Within DFT-PBEsol, Ga3Pt2 in P-3m1, no. 164 is found to have an E_f of -0.61 eV/atom.

MgCN2 in R-3m (+2.4% biaxial strain in the (0001) plane, other dimensions held) was studied in DFT-PBE, where its effective mass of electrons equals 0.92 m_e.

In the lab, ZnSe (F-43m) shows a volume of 22.55 Å³/atom (diffraction). Within DFT-PBE, zinc-blende ZnSe is found to have an average volume per atom of 23.5 Å^3/atom.

In experiments on TiH2 (I4/mmm), the formation enthalpy is -144.3 kJ/mol (298.15 K). epsilon-TiH2 in I4/mmm, no. 139 was studied in DFT-r2SCAN, where its E_f equals -0.55 eV/atom.

Measurements on Li3Sb (Fm-3m) find a smallest direct gap of 3.1 eV (film, optical). cubic Li3Sb (uniaxial strain ε = -0.8% along [110]) was studied in PBE0@PBE, where its calculated lowest direct bandgap equals 3.817 eV.

Within DFT-PBEsol, Al4Ag in I4/m, no. 87 is found to have a density of 4.378 g/cm^3, an average nearest-neighbor distance ⟨dNN⟩ of 2.815 angstrom, an a-axis lattice constant of 6.360 angstrom, a unit-cell parameter c of 4.047 angstrom and an average distance from the Ag site to its 12 nearest neighbors of 2.851 angstrom.

Within DFT-PBEsol, Ag3LiBr4 in Pm-3m, no. 221 is found to have an optical birefringence (extraordinary minus ordinary) of 0.000.

Within DFT (LDA), Sn in P63/mmc, no. 194 is found to have a DOS near EF (about ±0.2 eV) of 0.047 states/eV per atom.

Within DFT-PBE, AlB2As3 in I-4m2, no. 119 is found to have a Voigt–Reuss–Hill shear modulus of 75.43 GPa, a Young's modulus (Voigt–Reuss–Hill average) of 180.4 GPa, a C11 of 208.4 GPa, a C12 of 22.82 GPa and a C13 of 56.54 GPa.

LiLu in Pm-3m, no. 221 was studied in DFT-PBEsol, where its bulk modulus B0 equals 35 GPa.

As measured, Hf (P63/mmc) has a shear modulus of 55.8 GPa (polycrystal average from elastic constants). As measured, Hf (hcp, P63/mmc) has a Young's modulus of 138 GPa. Within DFT-PBEsol, Hf in Fm-3m is found to have a DOS near EF (about ±0.2 eV) of 1.413 states/eV per atom, an average vF of 4.837 10⁵ m/s, a Voigt–Reuss–Hill shear modulus of 47.97 GPa, a Young's modulus (Voigt–Reuss–Hill average) of 125.5 GPa, a C11 of 147.1 GPa and a C12 of 90.20 GPa.

In the lab, Ni2Ta (I4/mmm) shows a = 3.154, c = 7.905 Å (diffraction). C11b Ni2Ta was studied in DFT-PBEsol, where its a-axis lattice constant equals 3.135 angstrom, its unit-cell parameter c equals 7.793 angstrom, its density equals 12.93 g/cm^3 and its average nearest-neighbor distance ⟨dNN⟩ equals 2.569 angstrom.

Within r²SCAN+D3(BJ), 2H-SnS2 in P-3m1 (at 6 GPa) is found to have an average volume per atom of 20.2 Å^3/atom.

Measurements on InP (F-43m) at ambient pressure find a band gap of 1.35 eV (300 K). ZB InP (at p = 2 GPa) was studied in DFT-PBEsol, where its calculated band gap equals 0.70 eV.

ScGaN2 in R-3m (at 8 GPa) was studied in TASK, where its effective mass of electrons equals 0.49 m_e.

ordered Mg0.25Zn0.75F2 in Immm, no. 71 was studied in PET-OMAD-S (machine-learned potential), where its average volume per atom equals 11.5 Å^3/atom.

Within HSE06@PBE, matlockite-type BaFCl (at p = 3 GPa) is found to have a calculated band gap of 6.72 eV.

Within DFT (LDA), WMgPb2O6 in Fm-3m, no. 225 is found to have a calculated lowest direct bandgap of 2.616 eV.

Within DFT-r2SCAN, ordered Ge0.5Si0.5O2 in I-4, no. 82 is found to have an a-axis lattice constant of 4.968 angstrom, a unit-cell parameter c of 7.455 angstrom, a density of 2.973 g/cm^3 and an average nearest-neighbor distance ⟨dNN⟩ of 1.641 angstrom.

In the lab, unstrained Au (Fm-3m) shows a band gap of 0 eV (a metal, no gap). Au in Fm-3m (-2% biaxial strain in the (001) plane) was studied in PW91, where its calculated band gap equals 0.00 eV.

Within DFT-PBEsol, Sn2PtPd in P-3m1, no. 164 is found to have a bulk modulus B0 of 133 GPa.

Within DFT-PBEsol, TaSi3C4 in P3m1, no. 156 (remark: doubtful) is found to have a phonon resistivity ρph perpendicular to c at T = 300 K of 164.2 μΩ·cm, a c-axis resistivity due to electron-phonon scattering at 300 K of 953.5 μΩ·cm, a λ of 0.917 and a conduction-electron mean free path at 300 K of 1.373 nm.

AlBP2 in P-4m2, no. 115 was studied in WC, where its average volume per atom equals 15.7 Å^3/atom.

Within DFT-r2SCAN, YB2C2 in P4/mbm, no. 127 is found to have an average volume per atom of 10.2 Å^3/atom.